Simulation summary

crystal; space group; case; method; remark; average volume per atom [Å^3/atom]; experiment
CSi₇; I4̄2m; -; GFN1-xTB (tight binding); -; 18.7; -
VSi; Cmmm; -; DFT (PBE); -; 13.0; -
HoMnAl₃Si; Pmma; -; DFT (PBE); -; 16.9; -
Sc₂Ge₂Se₅; P3̄m1; -; rev-vdW-DF2; -; 23.5; -
MgMnTe₂; P3̄m1; -; DFT (PBEsol); not the ground state; 24.6; -
In₃GaAs₂Sb₂; Cm; -; DFT (PBEsol); -; 29.8; -
Li2TaNbO6; P4/m; at 2 GPa; DFT (PBEsol); -; 11.1; -
zinc-blende InAs; F-43m; +1% uniaxial strain along [001]; GFN1-xTB (tight binding); -; 28.2; unstrained InAs (F-43m): volume = 27.79 Å³/atom (diffraction)
PbZnGeS₄; R3m; -; DFT-LDA; -; 22.0; -
Mg2TiGeO6; R3; -0.5% biaxial strain in the (0001) plane; MACE-MPA-0 (machine-learned potential); -; 10.3; -
Ta3VO10; Pm; +2.4% biaxial strain in the (001) plane; DFT-LDA; -; 13.4; -
ordered Hf₀.₅Ti₀.₅O₂; I4̄m2; under 5 GPa; SevenNet-0 (machine-learned potential); -; 12.7; -
HfSnO4; Cmmm; +1% uniaxial strain along [010]; DFT (PBEsol); -; 12.4; -
In₂GaAlSe₆; R3; -; DFT (PBEsol); -; 23.1; -
ZrWS₄; P6̄m2; -; PBE+D3(BJ); -; 19.3; -
BaCaTi2O6; Imm2; -; MACE-MPA-0 (machine-learned potential); -; 12.8; -